First-principles data

* AlGa2NP2 (Imm2, orthorhombic): PBEsol (remark: without LO-TO splitting) highest-frequency Γ mode without LO–TO splitting 528 1/cm
* alpha-NSe, under an applied pressure of 0.5 GPa: r2SCAN+D3(BJ) (remark: without LO-TO splitting) highest-frequency Γ mode without LO–TO splitting 814 1/cm
* BiLaNi (F-43m, cubic), +1.2% shear deformation between [001] and [110]: PET-OMat-S (machine-learned potential) (remark: without LO-TO splitting) highest-frequency Γ mode without LO–TO splitting 132 1/cm
* KRbSe (F-43m, cubic): BEEF-vdW (remark: without LO-TO splitting) highest-frequency Γ mode without LO–TO splitting 105 1/cm
* Hf2Se3Te (Cm): rVV10 (remark: without LO-TO splitting) highest-frequency Γ mode without LO–TO splitting 200 1/cm
* Cu4Ga2NiPt5 (C2/m, monoclinic), under an applied pressure of 4 GPa: MACE-MPA-0 (machine-learned potential) (remark: without LO-TO splitting) highest-frequency Γ mode without LO–TO splitting 231 1/cm
* Al2Se5 (I4/m, tetragonal): PBEsol+D3(BJ)-ATM (remark: without LO-TO splitting) highest-frequency Γ mode without LO–TO splitting 406 1/cm
* Al5Co4Pt (P4/mmm, tetragonal): HSE06 (remark: without LO-TO splitting) highest-frequency Γ mode without LO–TO splitting 443 1/cm
* Ta2InAl (I-4m2): MACE-MPA-0 (machine-learned potential) (remark: without LO-TO splitting) highest-frequency Γ mode without LO–TO splitting 149 1/cm
* CdSb2 (P-3m1, trigonal): PBEsol+D3 (remark: without LO-TO splitting) highest-frequency Γ mode without LO–TO splitting 144 1/cm
* Pd2YZn (P4/mmm, tetragonal): PET-OMat-S (machine-learned potential) (remark: without LO-TO splitting) highest-frequency Γ mode without LO–TO splitting 204 1/cm
* Ag2AlGaO4 (Pmma, orthorhombic): r2SCAN (remark: without LO-TO splitting) highest-frequency Γ mode without LO–TO splitting 732 1/cm
* Ga9Mo2Ti (Fmmm, orthorhombic): PBEsol (remark: without LO-TO splitting) highest-frequency Γ mode without LO–TO splitting 283 1/cm
* GaIr2Mg (Fm-3m, cubic): HSE12 (remark: without LO-TO splitting) highest-frequency Γ mode without LO–TO splitting 356 1/cm
* Ruddlesden-Popper Ba2ZrO4 (I4/mmm), -1.5% biaxial strain in the (001) plane: PBEsol (remark: without LO-TO splitting) highest-frequency Γ mode without LO–TO splitting 569 1/cm
* As4Ir4Se3Te (R3, rhombohedral): PBEsol (remark: without LO-TO splitting) highest-frequency Γ mode without LO–TO splitting 274 1/cm
* C5Nb2Si2Ti (P3m1, trigonal): PET-MAD-S 1.6 (machine-learned potential) (remark: without LO-TO splitting) highest-frequency Γ mode without LO–TO splitting 825 1/cm
* Al3MnNi2 (P4/mmm, tetragonal): PET-OMat-S (machine-learned potential) (remark: without LO-TO splitting) highest-frequency Γ mode without LO–TO splitting 336 1/cm
* Rh7Ga (Fm-3m): PBEsol (remark: without LO-TO splitting) highest-frequency Γ mode without LO–TO splitting 271 1/cm
* BeCdHP (P3m1, trigonal): HSE06 (remark: without LO-TO splitting) highest-frequency Γ mode without LO–TO splitting 1322 1/cm
* SrYZn4 (Immm, orthorhombic): MACE-MPA-0 (machine-learned potential) (remark: without LO-TO splitting) highest-frequency Γ mode without LO–TO splitting 148 1/cm
* PtPd2 (P-3m1): r2SCAN (remark: without LO-TO splitting) highest-frequency Γ mode without LO–TO splitting 198 1/cm
* GaHg2NaTe4 (I-42m, tetragonal), same cell size and shape as AgHg2GaTe4: r2SCAN (remark: without LO-TO splitting) highest-frequency Γ mode without LO–TO splitting 218 1/cm
* Mo5TaW2 (I4/mmm, tetragonal): PET-OMAD-S (machine-learned potential) (remark: without LO-TO splitting) highest-frequency Γ mode without LO–TO splitting 255 1/cm
* CoGeMg (P4/nmm, tetragonal), +1.5% equibiaxial strain in (001), other strain components zero: r2SCAN (remark: without LO-TO splitting) highest-frequency Γ mode without LO–TO splitting 283 1/cm
* HgZnCdSe3 (Cc), +2% uniaxial strain along [010], other dimensions held: r2SCAN (remark: without LO-TO splitting) highest-frequency Γ mode without LO–TO splitting 199 1/cm
* ordered Hg0.5Zn0.5Se (P6_3mc, hexagonal): PET-OMAD-S (machine-learned potential) (remark: without LO-TO splitting) highest-frequency Γ mode without LO–TO splitting 226 1/cm
* orthorhombic PtSi (Pnma), +3% biaxial strain in the (100) plane, other dimensions held: SevenNet-l3i5 (machine-learned potential) (remark: without LO-TO splitting) highest-frequency Γ mode without LO–TO splitting 362 1/cm
* Al5C3N (P6_3mc, hexagonal), under biaxial strain of +3% in the (10-10) plane: PBEsol (remark: without LO-TO splitting) highest-frequency Γ mode without LO–TO splitting 799 1/cm; vs lab value: unstrained Al5C3N (P63mc): highest zone-centre phonon = 855 cm⁻¹ (powder, Raman backscattering)
* P4V (C2/c, monoclinic), under biaxial strain of -2.4% in the (100) plane: PET-OMat-S (machine-learned potential) (remark: without LO-TO splitting) highest-frequency Γ mode without LO–TO splitting 481 1/cm
* Ge2Pd (Pnnm, orthorhombic): HSE12s (remark: without LO-TO splitting) highest-frequency Γ mode without LO–TO splitting 243 1/cm
* O4Ru (I-42m, tetragonal): PET-MAD-S 1.6+D3(BJ) (machine-learned potential) (remark: without LO-TO splitting) highest-frequency Γ mode without LO–TO splitting 965 1/cm